C₂₀H₁₀N₂ in P1̄, at 3 GPa; rVV10; atomic volume 8.8 Å3/atom [lab value: C20H10N2 (P-1) at ambient pressure: volume = 10.24 Å³/atom (100 K, diffraction)]
AlGaSc₂N₄ in I4̄, -3% uniaxial strain along [110]; MACE-MPA-0 (machine-learned potential); atomic volume 12.7 Å3/atom